| compound | symmetry | system | functional | remark | result | experiment |
|---|---|---|---|---|---|---|
| rock-salt CaS | Fm-3m | at 3 GPa | DFT-PBEsol | without LO-TO splitting | maximum zone-center phonon frequency (no LO-TO splitting) 254 1/cm | CaS (Fm-3m) at ambient pressure: highest zone-centre phonon 229 cm⁻¹ (single crystal, infrared reflection) |
| intermetallic TiWAl6 | Cmmm | - | PW91 | - | DOS within ~0.2 eV of E_F 0.241 states/eV per atom | - |
| GaBSb2 | P-4m2 | - | DFT-PBEsol | without LO-TO splitting | maximum zone-center phonon frequency (no LO-TO splitting) 519 1/cm | - |
| rutile-type OsO2 | - | - | DFT-r2SCAN | - | intrinsic resistivity at 300 K 19.0 micro-ohm cm | resistivity 30.7 μΩ cm (295 K) |
| TaNbN2 | P-6m2 | 1 + 1 superlattice | DFT-PBEsol | - | DOS within ~0.4 eV of E_F 0.098 states/eV per atom; isotropic shear modulus μ (Hill approximation) 242.2 GPa; aggregate Young's modulus Y (VRH) 590.6 GPa; elastic modulus C11 637.6 GPa; elastic modulus C12 219.5 GPa; elastic modulus C13 153.6 GPa | - |
| SrB2 (strontium boride) | P6/mmm | - | MACE-MPA-0 (machine-learned potential) | - | enthalpy of formation 0.16 eV/atom | - |
| intermetallic TiTaIr2 | P4/mmm | - | WC | - | DOS within ~0.2 eV of E_F 0.662 states/eV per atom; average electron speed at the Fermi level 4.170 10⁵ m/s | - |
| zinc blende CdS | - | - | DFT (LDA) | - | bulk modulus B 68 GPa | CdS (greenockite, P63mc): bulk modulus 62.7 GPa (single crystal, 298 K, adiabatic) |
| hcp Cd | - | under uniaxial strain of -0.8% in the [0001] direction | DFT-PBEsol | - | a 2.941 Å; unit-cell parameter c 5.601 Å; density ρ 8.898 g/cc; ⟨d_NN⟩ 2.941 Å; d_min(Cd–first shell) 2.941 Å; distance from Cd to its farthest first-shell neighbor 3.275 Å | unstrained Cd (distorted hcp, P63/mmc): density 8.64 g/cm³; unstrained Cd (hcp, P63/mmc): a = 2.973, c = 5.605 Å (293 K) |
| Sc2Ge | P63/mmc | - | DFT-PBEsol | - | elastic modulus C33 154.8 GPa; elastic modulus C44 55.77 GPa; orientationally averaged unscreened plasma frequency 3.557 eV; Drude plasma frequency for light polarized in the basal plane 2.558 eV; Drude ħω_p (c-axis component) 4.987 eV; direction-averaged ρλ 10.54 10⁻¹⁶ Ω m² | - |
| ordered GeS0.5Te0.5 | R3m | +0.5% (0001) biaxial strain | rev-vdW-DF2 | doubtful | hole conductivity effective mass (directional harmonic mean) 0.222 mₑ | - |
| C | Fd-3m | -1% (001) biaxial strain | DFT-PBEsol | - | wavenumber of the lowest-lying optical phonon at the Brillouin zone centre (negative if imaginary) 1324 1/cm; direction-averaged optical dielectric constant 5.849; Tr(κ_L)/3 at 300 K 2564 W m⁻¹ K⁻¹; lattice thermal conductivity perpendicular to the c axis at 300 K 2550 W m⁻¹ K⁻¹; lattice thermal conductivity κ_L along c at 300 K 2592 W m⁻¹ K⁻¹; average lattice thermal conductivity of the isotopically pure crystal at 300 K 3507 W m⁻¹ K⁻¹ | unstrained C (diamond, Fd-3m): electronic permittivity 5.85 (square of refractive index), thermal conductivity 2000 W/(m K) (293 K), thermal conductivity 19.5 W/(cm K), or 1950 W/(m K) (300 K) |
| defect chalcopyrite CdGa2Te4 | - | - | DFT-PBEsol | - | Debye characteristic temperature from elastic data 182.7 K | - |
| D022 TaAl3 | - | - | DFT-PBE | - | volume 15.9 Å3/atom | volume 15.75 Å³/atom (293 K, diffraction) |
| intermetallic AuIn2 | Fm-3m | under 8 GPa | WC+SOC | - | DOS within ~0.2 eV of E_F 0.298 states/eV per atom; average electron speed at the Fermi level 11.83 10⁵ m/s | - |
| WC-type ZrS | - | - | DFT (LDA) | without LO-TO splitting | maximum zone-center phonon frequency (no LO-TO splitting) 337 1/cm | - |
| hexagonal Li3P | P63/mmc | +1.5% biaxial strain in the (11-20) plane, other dimensions held | PET-OMat-S (machine-learned potential) | - | strain energy E_s 2.099 meV/atom; mean in-plane stress σ_∥ (positive = tensile) 1.479 GPa | - |
| alpha-Zr | P63/mmc | +1.2% uniaxial strain along [11-20] | PET-OMat-S (machine-learned potential) | - | strain energy E_s 0.712 meV/atom; tension-positive uniaxial stress 0.906 GPa | - |
| ordered K1.75Na0.25O | P-43m | - | DFT-PBEsol | - | volume 20.5 Å3/atom | - |
| intermetallic TiMo | Pm-3m | - | PBEsol+SOC | - | DOS within ~0.2 eV of E_F 1.702 states/eV per atom; average electron speed at the Fermi level 4.162 10⁵ m/s | - |
| SiC | P3m1 | under uniaxial strain of +2% in the [1-100] direction | DFT-PBEsol | - | theoretical band-gap energy 0.40 eV | unstrained SiC (6-layer polytype, P63mc): band gap 3.02 eV (an indirect gap, less the exciton's binding energy, at 4.2 K, by photoluminescence) |
| cubic SrF2 | - | under 6 GPa | DFT-PBE | without LO-TO splitting | maximum zone-center phonon frequency (no LO-TO splitting) 315 1/cm | SrF2 (fluorite, Fm-3m) at ambient pressure: highest zone-centre phonon 383 cm⁻¹ (300 K) |
| LiBeSb (lithium beryllium antimonide) | P4/nmm | - | DFT-PBEsol | - | elastic modulus C13 20.16 GPa; elastic modulus C33 62.78 GPa; elastic modulus C44 23.75 GPa; ν_VRH 0.273; aggregate compressional wave velocity V_P 4.148 km/s; transverse sound velocity v_t of the polycrystalline aggregate 2.318 km/s | - |
| PtS (platinum sulfide) | P4_2/mmc | - | DFT-r2SCAN | - | volume 18.7 Å3/atom | volume 18.36 Å³/atom (diffraction) |